Calculated properties

formula & symmetry & case & theory & remark & static k value & experiment \\
\hline
HgZnSiTe4 & I-4, #82 & - & PBE & doubtful & 15 & - \\
wurtzite zinc oxide & P6_3mc, #186 & under an applied pressure of 4 GPa & PBEsol & doubtful & 10 & ZnO (P63mc) at ambient pressure: static permittivity 9 (300 K, bulk material) \\
GeSiO4 & Cmmm, #65 & in the HfSiO4 lattice & PBE & doubtful & 106 & - \\
cesium auride & Pm-3m, #221 & ε_[111] = -2.25%, uniaxial & LDA & doubtful & 10 & - \\
zinc-blende aluminum arsenide & F-43m, #216 & - & PBE+D3 & - & 11 & static permittivity 10.06 (300 K, derived from the measured refractive index) \\
zirconium nitride chloride & R-3m, #166 & under an applied pressure of 1.5 GPa & PBE+D3(BJ) & - & 13 & - \\
Janus SnSSe & P3m1, #156 & under an applied pressure of 1 GPa & PBE+D3(BJ) & doubtful & 19 & - \\
cotunnite-type lead(II) fluoride & - & biaxially strained by +3.6% in the (001) plane, cell otherwise fixed & PBEsol & - & 51 & unstrained PbF2 (phase not stated): static permittivity 29.3 \\